First-principles data

At the WC level, zinc-blende SiGe (F-43m) shows a G_Hill of 57.67 GPa, an E_VRH of 140.1 GPa, an alloy formation energy referenced to the Fd-3m phases of silicon and germanium of 20.38 meV per atom, an isotropic Poisson ratio (VRH) of 0.215, a longitudinal sound velocity v_l (polycrystalline) of 6.424 km/s and a S-wave velocity of the polycrystalline material of 3.871 km/s.
According to SevenNet-l3i5+D3(BJ) (machine-learned potential), In6Te4SeS (Cm) has a G_Hill of 11.15 GPa, an E_VRH of 29.11 GPa, a maximum phonon frequency at Γ (simulation cell) of 221.9 1/cm, a ΔH_mix relative to In6Se5S (Cm) and In6Te5S (Cm) of 4.997 meV per atom and an isotropic Poisson ratio (VRH) of 0.305.
At the r²SCAN level, GaSb shows a G_Hill of 29.91 GPa, an E_VRH of 74.84 GPa, a C11 of 76.48 GPa, a C12 of 36.95 GPa, a C44 of 39.49 GPa and an isotropic Poisson ratio (VRH) of 0.251. Experiment gives it a shear modulus of 34 GPa (polycrystal, 298 K), a Young's modulus of 76 GPa (sphalerite), a C11 of 88.34 GPa (single crystal, 300 K), a C12 of 40.33 GPa (cubic, single crystal, 298 K), a C44 of 43.2 GPa (300 K) and a Poisson's ratio of 0.3 (sphalerite).
At the SevenNet-0 (machine-learned potential) level, Sr3Fe2O5 (Immm) shows a G_Hill of 42.64 GPa and an E_VRH of 109.9 GPa.
At the SevenNet-0 (machine-learned potential) level, Pb3Sn3S3Te2Se (Cm) shows a G_Hill of 10.27 GPa, an E_VRH of 27.67 GPa, a maximum phonon frequency at Γ (simulation cell) of 167.4 1/cm, a ΔH_mix relative to PbSnSSe (R3m) and PbSnSTe (R3m) of 2.248 meV per atom, an isotropic Poisson ratio (VRH) of 0.347 and a longitudinal sound velocity v_l (polycrystalline) of 2.565 km/s.
At the MACE-MPA-0 (machine-learned potential) level, TiCrAlC (P-3m1) shows a G_Hill of 113.7 GPa, an E_VRH of 282.7 GPa, a C11 of 309.9 GPa, a C12 of 103.9 GPa, a C13 of 108.5 GPa and a C33 of 403.4 GPa.
At the GGA-PBEsol level, InGa2P2As (Imm2) shows a G_Hill of 41.45 GPa and an E_VRH of 104.6 GPa.
At the MACE-MPA-0+D3(BJ) (machine-learned potential) level, ScInAl2N4 (Pm) shows a G_Hill of 68.15 GPa, an E_VRH of 178.3 GPa, a maximum phonon frequency at Γ (simulation cell) of 693.5 1/cm and a ΔH_mix relative to InAlN2 (Pmn21) and ScAlN2 (Pmn21) of 15.17 meV per atom.
According to PET-MAD-S 1.6 (machine-learned potential), Mo2WC3 (R32) has a G_Hill of 177.2 GPa, an E_VRH of 440.3 GPa, a maximum phonon frequency at Γ (simulation cell) of 558.8 1/cm, a ΔH_mix relative to WC (P-6m2) and MoC (P-6m2) of 10.35 meV per atom, an isotropic Poisson ratio (VRH) of 0.242 and a longitudinal sound velocity v_l (polycrystalline) of 6.909 km/s.
At the PET-OMat-S (machine-learned potential) level, Fe2NiPt5 (I4/mmm) shows a G_Hill of 92.90 GPa, an E_VRH of 232.8 GPa, a maximum phonon frequency at Γ (simulation cell) of 216.1 1/cm, a ΔH_mix relative to FeNi3 (Pm-3m) and FePt3 (Pm-3m) of -16.60 meV per atom, an isotropic Poisson ratio (VRH) of 0.253 and a longitudinal sound velocity v_l (polycrystalline) of 4.114 km/s.
According to GGA-PBE, Mg3Cd3SeTe5 (P3m1) has a G_Hill of 12.84 GPa, an E_VRH of 34.42 GPa, a C11 of 54.23 GPa and a C12 of 29.33 GPa.
At the SevenNet-0 (machine-learned potential) level, Fe3Cu3Al2 (R-3m) shows a G_Hill of 30.36 GPa, an E_VRH of 84.66 GPa, a C11 of 224.2 GPa, a C12 of 96.03 GPa, a C13 of 70.80 GPa and a C33 of 275.2 GPa.
At the PET-OMAD-S+D3(BJ) (machine-learned potential) level, Zn4Sn2SiGeN8 (P1) shows a G_Hill of 79.65 GPa, an E_VRH of 206.6 GPa, a maximum phonon frequency at Γ (simulation cell) of 817.0 1/cm, a ΔH_mix relative to Zn2SnGeN4 (Pc) and Zn2SnSiN4 (Pc) of 1.996 meV per atom, an isotropic Poisson ratio (VRH) of 0.297 and a longitudinal sound velocity v_l (polycrystalline) of 6.636 km/s.
At the SevenNet-0 (machine-learned potential) level, TaNbAs2O10 (P4mm) shows a G_Hill of 51.03 GPa, an E_VRH of 131.7 GPa and a maximum phonon frequency at Γ (simulation cell) of 948.9 1/cm.
At the PET-MAD-S 1.6 (machine-learned potential) level, Ir3TeSe5 (Cm) shows a G_Hill of 47.34 GPa, an E_VRH of 121.3 GPa, a maximum phonon frequency at Γ (simulation cell) of 243.0 1/cm, a ΔH_mix relative to IrTe2 (C2/m) and IrSe2 (C2/m) of -3.351 meV per atom, an isotropic Poisson ratio (VRH) of 0.281 and a longitudinal sound velocity v_l (polycrystalline) of 3.971 km/s.
According to PET-OMat-S (machine-learned potential), InGa3SbAs3 (Amm2) has a G_Hill of 28.20 GPa, an E_VRH of 71.17 GPa, a maximum phonon frequency at Γ (simulation cell) of 224.9 1/cm, a ΔH_mix relative to InGa3Sb4 (Amm2) and InGa3As4 (Amm2) of 42.33 meV per atom, an isotropic Poisson ratio (VRH) of 0.262 and an empirical Vickers hardness estimate of 4.259 GPa.